Simulation summary

DFT (PBEsol) predicts that Ta2CN (space group P3m1) (-1% biaxial strain parallel to (0001)) has an electronic density of states near the Fermi level (within about 0.2 eV) of 0.583 states/eV per atom, an avg. Fermi velocity vF of 3.564 10⁵ m/s, an E_strained − E_unstrained of 2.213 meV atom⁻¹ and a mean in-plane stress (negative in compression) of -2.671 GPa.

r2SCAN meta-GGA gives SiGe (space group R-3m) (+3% (11-20) biaxial strain, out-of-plane dimension fixed) a mean NN distance of 2.439 Å, a shortest Ge–neighbor distance in the first coordination shell of 2.458 Å and a maximum distance from Ge to its first-shell neighbors of 2.516 Å.

HISS gives HgMg4S2Te3 (space group R3m) a computed smallest valence-to-conduction band gap at the same k-point of 1.457 eV.

DFT (PBEsol) gives BaIrH6 (space group R-3m) an electronic density of states near the Fermi level (within about 0.2 eV) of 0.681 states/eV per atom, a spin polarization around the Fermi energy of -80.36 % and a largest atomic spin magnetic moment of 0.368 μ_B.

r2SCAN meta-GGA gives Na2ZnSiS4 (space group I-4) (on the lattice of Na2ZnSiSe4) a mean NN distance of 2.414 Å and a mean distance d_avg of the 2 nearest atoms from the S site of 2.292 Å.

HSE06 hybrid DFT gives SrHfF6 (space group R-3m) (lattice fixed to that of SrTiF6) a computed energy band gap of 9.34 eV.

Stillinger-Weber (force field) gives Hg2SeTe (space group P3m1) (under uniaxial strain of +2.25% in the [1-100] direction, other dimensions fixed) an E_strained − E_unstrained of 3.310 meV atom⁻¹ and a uniaxial stress (+ tensile, − compressive) of 1.512 GPa.

DFT (PBEsol) gives Mg2Pd3Sn2 (space group R3m) a ρ(300 K) of 12.5 μΩ cm.

DFT (PBEsol) gives Ge3N2O3 (space group Cmcm) (lattice fixed to that of Ti3N2O3) a softest optical mode frequency at q = 0 (negative if unstable) of 37.39 1/cm, an average ε∞ of 5.691 and a mean long-wavelength refractive index of 2.385.

r2SCAN meta-GGA predicts that L12 TiPd3 (space group Pm-3m) (-1.5% biaxial strain parallel to (111)) has a lattice constant a of 3.867 Å, a density ρ of 10.54 g/cm³, a mean NN distance of 2.711 Å, a shortest Pd–neighbor distance in the first coordination shell of 2.711 Å, a maximum distance from Pd to its first-shell neighbors of 2.758 Å and an εzz (z normal to the (111) plane) of 1.019 %. When unstrained TiPd3 (Pm-3m) is measured, a = 3.82 Å (diffraction).

PET-MAD-S 1.6+D3(BJ) (machine-learned potential) gives Al7P2Sb5 (space group R3m) (remark: without LO-TO splitting) an ω_max(Γ) of 429 1/cm.

HSE06 hybrid DFT predicts that magnesium germanium phosphide (space group I-42d) (under an applied pressure of 1.5 GPa) has a mean atomic volume of 21.6 Å^3/atom.